Computed values

| crystal | symmetry | case | expt. | functional | remark | result |
|---|---|---|---|---|---|---|
| Mg$_3$SSe$_2$ | P$\bar{3}$m1 | Al$_{Mg}$ (next to 6 Se), 16.7% Al doping | - | PBEsol | doubtful | net spin moment of the cell 0.089 μB; largest spin moment on one atom 0.019 μB |
| zinc-blende InSb | F-43m | (110) surface, 13.8 Å film | ionisation energy 4.77 eV (single crystal, (110) face, 300 K, p-type, 5e14 cm-3, photoelectric emission) | PBEsol | - | ionization potential 4.5 eV |
| NbO | Pm$\bar{3}$m | - | volume 12.44 Å³/atom (diffraction) | PBEsol | - | volume 12 Å³ per atom |
| γ-GaSe | R3m | sheet, 3 layers | - | rev-vdW-DF2 | - | mean distance to the nearest neighbour 2.469 Å; height between the outermost atoms 20.89 Å; mean spacing of the layers 8.040 Å |
| ZrSn2S6 | C2/m | sheet, 1 layer | - | r²SCAN+D3(BJ) | - | computed smallest direct gap 1.775 eV |
| (110) Rh surface | - | film 8.0 angstroms in thickness | work function 4.8 eV ((110) face) | PBEsol | - | work function 4.6 eV |
| CdInGaS$_4$ | Ama2 | - | - | LDA | - | mean electron mass 0.19 electron masses |
| NbW$_2$S$_3$Se$_3$ | - | neutral Vac$_{Se}$ (next to 3 W) in a sheet, supercell of 27 atoms | - | r²SCAN+SOC | doubtful | work function 5.6 eV |
| InGaS$_3$ | R3c | Zn$_{In}$, site fraction 1/6 | undoped InGaS3 (P61): band gap 2.73 eV (imaging spectroscopic ellipsometry) | PBE | - | computed widest gap near the Fermi level 0.214 eV; computed gap between filled and empty levels 0.000 eV |
| MgCd$_2$PAs | P3m1 | - | - | PBEsol | - | volume 21 Å³ per atom |
| Cu$_4$Zn | P$\bar{6}$m2 | - | - | PBE | - | lattice constant a 2.607 Å; lattice constant c 20.95 Å |
| NiSi$_3$P$_4$ | I$\bar{4}$2m | neutral Ni$_{P}$, supercell of 32 atoms | - | PBEsol | doubtful | net spin moment of the cell 0.324 μB; largest spin moment on one atom 0.103 μB |
| β-Ga$_2$Se$_3$ | - | - | band gap 1.96 eV (β, 300 K, indirect, electroabsorption) | B3LYP | - | computed widest gap near the Fermi level 2.199 eV; computed gap between filled and empty levels 2.199 eV |
| TaTiSi$_2$ | - | (010)-oriented slab, about 10 Å thick, orientation given in the ordered crystal's axes, with hafnium in place of the outermost tantalum | - | HSE06 | - | computed band gap 0.0 eV |
| InGaPAs | P3m1 | Hg$_{In}$ (next to 1 As and 3 P), 12.5% Hg doping | - | PBE | - | lattice constant a 4.106 Å; lattice constant c 13.69 Å; mean distance from the doped site to its 4 nearest neighbours 2.571 Å; change in volume per atom -0.575 % |
| (110) chalcopyrite CuInSe$_2$ surface | - | film 8.2 angstroms in thickness | CuInSe2 (I-42d): ionisation energy 5.65 eV (single crystal, (011) face, photoelectron spectroscopy) | LDA | - | ionization potential 5.2 eV |